First-principles data

Calculations on YLu2Sc3Pd6 (Immm) (+1% strain applied along the [001] axis) with DFT (r2SCAN) yield a volume per atom of 19 Å³ per atom.

Calculations on CaZrSeO6 (P312) (biaxial ε_∥ = +1.6%, (11-20) plane) with PET-OMAD-S+D3(BJ) (machine-learned potential) yield a volume per atom of 13 Å³ per atom.

With hybrid DFT (HSE06), we obtain for MgIn2Se2Te2 (C2) a computed minimum direct energy gap of 1.890 eV and a directionally averaged hole effective mass (harmonic mean) of 0.328 m_e.

Calculations on TiMoCN (R3m) (in the unit cell of TiZrCN) with hybrid DFT (HSE06) yield a computed energy gap of 0.0 eV.

Calculations on ScSnF5 (Immm) with hybrid DFT (HSE06) yield a computed energy gap of 4.2 eV.

With DFT (r2SCAN), we obtain for Be3Cd3SeTe5 (P3m1) a formation enthalpy of -0.5 eV per atom.

Calculations on Zr3HfSb2As2 (P-6m2) with SevenNet-0 (machine-learned potential) yield a stiffness matrix element C44 of 53.57 GPa, a Voigt-Reuss-Hill Poisson ratio ν_VRH of 0.377, a longitudinal acoustic velocity (polycrystalline average) of 4.065 km/s, a speed of sound (shear waves, polycrystal) of 1.805 km/s and a θ_D from elastic constants of 215.2 K.

With SevenNet-0 (machine-learned potential), we obtain for Sc4Pd3 (R-3m) a volume per atom of 20 Å³ per atom.

With DFT (r2SCAN), we obtain for Ag2CuS2 (P21/c) (at 4 GPa) a mean density of states in a window of roughly ±0.2 eV centred on E_F of 0.372 states/eV per atom.

With hybrid DFT (HSE06), we obtain for zinc-blende BeS an electron band mass of 0.35 m_e.

Calculations on MoMnFeGa (P-43m) with MACE-MPA-0 (machine-learned potential) yield a Hill-averaged shear modulus G_H of 84.53 GPa, a Hill Young's modulus E_H of 223.2 GPa, a stiffness matrix element C11 of 265.8 GPa, a stiffness matrix element C12 of 178.0 GPa, a stiffness matrix element C44 of 130.8 GPa and a Voigt-Reuss-Hill Poisson ratio ν_VRH of 0.321.

Calculations on NdBiSbO4Br (I4/mmm) with MACE-MPA-0 (machine-learned potential) yield a volume per atom of 18 Å³ per atom.

With DFT (r2SCAN), we obtain for In3Al2P5 (R3m) a computed energy gap of 1.7 eV. Measurements on In3Al2P5 (alloy, P63mc) find a band gap of 2.23 eV (nanostructure, 300 K, photoluminescence).

With DFT (PBEsol), we obtain for Ca2AgSbS4 (Imma) (Imma-type order, 62% pairs of dissimilar atoms) a mean density of states in a window of roughly ±0.4 eV centred on E_F of 0.302 states/eV per atom and a relative energy vs. P2/m ordering of -16.25 meV atom⁻¹.

Calculations on ZnLuAlSe4 (I-4) with hybrid DFT (HSE06) yield an absorption edge at α = 10 μm⁻¹ of 4.162 eV, a reflectance R at λ = 589 nm of 19.03 %, a RI at 589 nm of 2.547, an extinction coefficient at 589 nm of 0.000, a RI at 193 nm of 2.462 and an extinction coefficient at 193 nm of 2.044.

With DFT (PBEsol), we obtain for NpPt (Cmcm) (+1% biaxial strain in the (001) plane) a unit cell dimension a of 3.950 Å, a b lattice parameter of 10.39 Å, a c of 4.171 Å, a ρ_calc of 16.77 g/cm^3, a ⟨d_NN⟩ of 2.805 Å and a minimum first-shell coordination distance d_min of Pt of 2.805 Å.

Calculations on HfZrSeS5 (Pm) with rev-vdW-DF2 (remark: without LO-TO splitting) yield an ω_max(Γ) of 495 cm⁻¹.

With DFT (r2SCAN), we obtain for PbCd2STe2 (Imm2) a formation enthalpy of -0.5 eV per atom.

With HSE06+D3(BJ), we obtain for C20H16Cl4Cu4As4 (P-1) a bulk modulus B_0 of 12 GPa.

Calculations on MoC (P63/mmc) with hybrid DFT (HSE06) yield a bulk modulus B_0 of 381 GPa.

With PET-OMat-S (machine-learned potential), we obtain for Sc5As4Te (Immm) a volume per atom of 22 Å³ per atom.

Calculations on wolframite-type InTaO4 (uniaxially strained by -3% along [100], zero transverse strain) with DFT (PBEsol) yield a strain energy E_s of 9.469 meV atom⁻¹ and a uniaxial stress (+ tensile, − compressive) of -7.958 GPa.

With HISS, we obtain for Ti2N2S (Cmc2_1) (+1% strain applied along the [001] axis) a computed minimum direct energy gap of 2.584 eV.

Calculations on AgBC4PN3 (R3m) (-1.2% uniaxial strain along [11-20]) with PET-OMat-S (machine-learned potential) yield a strain energy E_s of -0.519 meV atom⁻¹ and a uniaxial stress (+ tensile, − compressive) of -0.032 GPa.

Calculations on Pd7Pb (Fm-3m) with PET-OMat-S (machine-learned potential) yield a minimum optical phonon frequency ω_min at the Γ point (imaginary modes negative) of 71.35 cm⁻¹.

With DFT (PBEsol), we obtain for IrCo4Al5 (P4/mmm) a mean density of states in a window of roughly ±0.2 eV centred on E_F of 0.439 states/eV per atom, a Hill-averaged shear modulus G_H of 121.0 GPa, a Hill Young's modulus E_H of 303.1 GPa, a stiffness matrix element C11 of 318.7 GPa, a stiffness matrix element C12 of 158.8 GPa and a stiffness matrix element C13 of 134.5 GPa.

With rev-vdW-DF2, we obtain for SnPtS4 (P-3m1) (remark: doubtful: the gap is so narrow that the bands may be inverted) a directionally averaged hole effective mass (harmonic mean) of 1.020 m_e.

Calculations on alpha-PbO2-type GeO2 (biaxial ε_∥ = -3%, (010) plane) with r²SCANh yield a computed minimum direct energy gap of 4.231 eV. Experimentally, unstrained GeO2 (rutile, P42/mnm) has a band gap of 4.6 eV (single crystal, spectroscopic ellipsometry).

With DFT (PBEsol), we obtain for Hf3Zr6Ti3Fe2Se4 (P31m) (at 1.5 gigapascals) a volume per atom of 18 Å³ per atom.

With DFT (r2SCAN), we obtain for BaFe2N4O14 (C2/c) (remark: doubtful: it includes the strain energy of another functional's geometry) a formation enthalpy of -0.7 eV per atom.

Calculations on Po (P3_221) with hybrid DFT (HSE06) (remark: doubtful) yield a computed energy gap of 0.7 eV. When Po (Pm-3m) is measured, the band gap is 0 eV (metallic, no gap).

With rev-vdW-DF2, we obtain for Sn3Mo2SSe9 (P3m1) a formation enthalpy of -0.3 eV per atom.